Computed values

CoFeGeRu (P3m1, No. 156), P3m1 order with 67% unlike pairs | DFT (PBEsol) | formation energy -0.14 eV/atom
Hf₂Ru₉Sc (R3̄m, No. 166) | r2SCAN meta-GGA | formation energy -0.18 eV/atom
Cd₅PbS₄Se₂ (P3m1, No. 156) | PBE0 | calculated smallest direct gap 2.278 eV
KNaRbSb (P6̄m2, No. 187) | DFT (PBEsol) | mean electron effective mass 0.11 m_e
Ag₂Ca₃P₄Zn₂ (P3̄m1, No. 164) | r2SCAN meta-GGA | density of states within about 0.4 eV of the Fermi level 0.068 states/eV per atom
Al₄Co₅Ga (P4/mmm, No. 123) | HSE06 hybrid DFT | lowest optical phonon at the zone centre (negative if imaginary) 105.2 cm⁻¹
CdFO₂Sb (P2₁/m, No. 11) | HSE06+D3 | lattice constant a 5.394 Å | lattice constant b 3.930 Å | lattice constant c 7.456 Å | density 6.051 g/cm³ | mean distance to the nearest neighbour 2.058 Å | β of the conventional cell 98.05 °
SbCl5 (P63/mmc), at 1.5 GPa | rev-vdW-DF2 | volume 28.4 Å³/atom; vs lab value: SbCl5 (P63/mmc) at ambient pressure: volume = 31.50 Å³/atom (diffraction)